C6H7NS (Pc): theory against experiment

Volume. Calculations give 9.88 Å³/atom with r2SCAN+rVV10. In the lab it is 10.44 Å³/atom (203 K, diffraction).